[DFT-r2SCAN] AgCuIn (space group P-6m2): density of states within about 0.4 eV of the Fermi level = 0.227 states/eV per atom
[DFT (LDA)] CaOF (space group C2/m): electron effective mass = 1.33 electron masses
[LAK] Mg3STe2 (space group Imm2): formation energy = -1.2 eV per atom
[DFT-r2SCAN] HfPdSb (space group P-62m), -0.5% biaxial strain in the (0001) plane: density of states within about 0.2 eV of the Fermi level = 0.744 states/eV per atom, energy relative to the unstrained cell = 0.532 meV/atom, mean in-plane stress, positive in tension = -0.762 GPa
[DFT-r2SCAN] ScAlTa2O8 (space group I-4): volume = 10 Å³ per atom
[MACE-MPA-0 (machine-learned potential)] ZrTi5Fe4Cu2 (space group I4/mmm): formation energy = -0.2 eV per atom
[DFT-PBEsol] ordered Cd2PdGa0.5Al0.5 (space group P-6m2), +1.2% (0001) biaxial strain: density of states within about 0.2 eV of the Fermi level = 0.236 states/eV per atom, mean in-plane stress, positive in tension = 2.575 GPa
[PET-OMAD-S (machine-learned potential)] ordered Nb0.5Ta0.5HfSi2 (space group Pmmm): volume = 16 Å³ per atom
[B1WC] ZnIn2GeN4 (space group I-42m): volume = 13 Å³ per atom
[mBEEF] PtAuO2 (space group P2/m): density of states within about 0.2 eV of the Fermi level = 0.324 states/eV per atom
[SCAN+rVV10] CS2 (space group Pbcn) (remark: doubtful): electron effective mass = 1.62 electron masses
[DFT-PBEsol] SrMoF6 (space group Fm-3m): bulk modulus = 52 GPa
[DFT (LDA)] Ta2MnNi (space group P4/mmm), lattice parameters set to Ta2MnRu values: density of states within about 0.2 eV of the Fermi level = 0.992 states/eV per atom, mean Fermi velocity = 3.020 10⁵ m/s
[r²SCAN0] CsScS2 (space group R-3m): calculated smallest direct gap = 4.458 eV
[SevenNet-0 (machine-learned potential)] Ti2TaRh (space group Ama2): bulk modulus = 188 GPa
[DFT-PBEsol] UCaO4 (space group R-3m) (remark: without LO-TO splitting): highest zone-center phonon = 684 cm⁻¹; vs experiment: highest zone-centre phonon 696 cm⁻¹ (Raman spectroscopy)
[HSE06+D3] SeO2 (space group Pmc2_1), +1.5% (100) biaxial strain, out-of-plane dimension fixed: mean distance to the nearest neighbour = 1.675 Å, longest distance from O to its first shell of neighbours = 1.792 Å
[TASK] orthorhombic-I ZrO2 (space group Pbca): electron effective mass = 1.61 electron masses
[HSE06+D3] ordered Ga0.75Al0.25Se0.625S0.375 (space group P3m1), +3% (0001) biaxial strain, out-of-plane dimension fixed: mean distance to the nearest neighbour = 2.435 Å, shortest distance from Ga to its first shell of neighbours = 2.402 Å, longest distance from Ga to its first shell of neighbours = 2.506 Å
[v2-sregTM] PtRhNiAl3 (space group P4mm), under uniaxial strain of +1.2% in the [110] direction: calculated band gap = 0.0 eV
[DFT-PBEsol] ordered Al0.8In0.2P0.4Sb0.6 (space group Imm2), under uniaxial strain of -0.75% in the [001] direction: electron effective mass = 0.39 electron masses
[DFT-r2SCAN] Mg2AlSbN4 (space group Pmn2_1), under uniaxial strain of +0.75% in the [001] direction: electron effective mass = 0.25 electron masses
[MACE-MPA-0 (machine-learned potential)] LaFeSi3 (space group I4mm) (remark: without LO-TO splitting): highest zone-center phonon = 376 cm⁻¹
[DFT-PBEsol] UNi2P2 (space group I4/mmm), under uniaxial strain of +2.25% in the [110] direction: volume = 14 Å³ per atom